| Formula | Space group | System | Method | Remark | Result | experiment |
|---|---|---|---|---|---|---|
| cadmium telluride | - | +3% uniaxial strain parallel to [001] | r2SCAN | - | orientationally averaged effective hole mass (harmonic average) 0.202 m₀; energy difference ΔE with respect to the unstrained lattice 2.450 meV per atom; stress along the uniaxial loading direction (positive for tension) 0.776 GPa | unstrained CdTe (F-43m): hole mass 0.63 m_e |
| Li2AuIn | F-43m | - | LDA | - | DOS within ~0.2 eV of EF 0.293 states/eV per atom; average vF 10.85 10⁵ m/s | - |
| CdBeSSe | R3m | - | PBEsol | without LO-TO splitting | top zone-centre optical mode 582 cm^-1 | - |
| Cu | Fm-3m | at 3 GPa | PW91 | - | average volume per atom 11.8 Å^3/atom | Cu (Fm-3m) at ambient pressure: volume 11.50 Å³/atom (diffraction) |
| Al3AsSb2 | P3m1 | +3% uniaxial strain parallel to [0001] | PBEsol | without LO-TO splitting | top zone-centre optical mode 341 cm^-1 | - |
| YBi2O4F | P4/mmm | - | PBEsol | - | E_form -2.21 eV per atom | - |
| fluorite-type strontium chloride | Fm-3m | under 1.5 GPa | PET-OMat-S (machine-learned potential) | - | average lattice thermal conductivity at 300 K 2.953 W m⁻¹ K⁻¹; isotropic average of the lattice thermal conductivity tensor at 300 K in the absence of isotopic disorder 2.975 W m⁻¹ K⁻¹ | SrCl2 (Fm-3m) at ambient pressure: thermal conductivity 2.2074 W/(m K) (ceramic, 299.01 K, 99% dense, hot pressed with 3 vol% TiO2, corrected for radiation and TiO2, radial heat flow) |
| Na7LiSe4 | P-43m | - | PET-OMat-S (machine-learned potential) | - | K0 24 GPa | - |
| TaWMoRh | F-43m | - | MACE-MPA-0 (machine-learned potential) | - | polycrystalline longitudinal sound velocity 4.981 km s⁻¹; speed of sound (shear waves, polycrystal) 1.933 km s⁻¹; θD from the mean sound velocity 259.4 K | - |
| hcp magnesium | P63/mmc | - | PBE | - | average volume per atom 22.8 Å^3/atom | volume 23.24 Å³/atom (diffraction) |
| W3Ta | P42/mmc | - | EAM (force field) | without LO-TO splitting | top zone-centre optical mode 263 cm^-1 | - |
| aluminum antimonide | - | - | PBEsol | - | average lattice thermal conductivity at 300 K 39.24 W m⁻¹ K⁻¹; isotropic average of the lattice thermal conductivity tensor at 300 K in the absence of isotopic disorder 40.12 W m⁻¹ K⁻¹ | thermal conductivity 60 W/(m K) (sphalerite, 300 K) |
| ordered CdS0.5Te0.5 | P-4m2 | - | PET-OMAD-S (machine-learned potential) | - | c44 18.77 GPa; Poisson's ratio νH in the Hill approximation 0.363; polycrystalline longitudinal sound velocity 3.518 km s⁻¹; speed of sound (shear waves, polycrystal) 1.631 km s⁻¹; θD from the mean sound velocity 177.6 K | - |
| AlBN2 | R3m | under biaxial strain of +0.8% in the (0001) plane | PBEsol | - | lattice parameter a 2.870 Å; lattice constant c 13.99 Å; theoretical density 3.285 g/cm³; mean nearest-neighbor separation 1.647 Å; shortest B–neighbor distance in the first coordination shell 1.518 Å; longest B bond length in the first coordination shell 1.518 Å | - |
| RbBiS2 | R-3m | - | PBEsol on HSE06 bands+SOC | - | one-third of the trace of the electron mobility tensor at 300 K 67.59 cm² V⁻¹ s⁻¹; 300 K electron mobility parallel to the basal plane 90.64 cm² V⁻¹ s⁻¹; c-axis component of the electron mobility tensor at 300 K 21.49 cm² V⁻¹ s⁻¹ | - |
| CsBiSe2 | R-3m | - | PET-OMAD-S (machine-learned potential) | - | c44 20.86 GPa; Poisson's ratio νH in the Hill approximation 0.285; polycrystalline longitudinal sound velocity 2.888 km s⁻¹; speed of sound (shear waves, polycrystal) 1.583 km s⁻¹; θD from the mean sound velocity 163.7 K | - |